DFT results

HSE gives a neutral Sb vacancy (3-fold site) in Sb3O4Cl [P2/c] (32-atom cell) a calculated widest gap near the Fermi level of 1.632 eV, a calculated gap between filled and empty levels of 1.222 eV, a net spin moment of the cell of 1 μB and a largest spin moment on one atom of 0.153 μB.

HSE gives YScN2 [Pmm2] a calculated widest gap near the Fermi level of 1.023 eV and a calculated gap between filled and empty levels of 1.023 eV.

HSE gives a substitutional vanadium impurity at the silver site in wurtz-stannite Ag2CdSiS4 (1 in 8) (remark: doubtful) a calculated widest gap near the Fermi level of 0.723 eV. When undoped Ag2CdSiS4 (Pmn21) is measured, the band gap is 2.56 eV (powder, diffuse reflectance).

r²SCAN predicts that a substitutional oxygen impurity at the nitrogen site (O_{N}) (next to 2 Mg and 2 Ta) in MgTa2N4 [Cmcm] (1 in 24) has a calculated widest gap near the Fermi level of 0.589 eV and a calculated gap between filled and empty levels of 0.000 eV.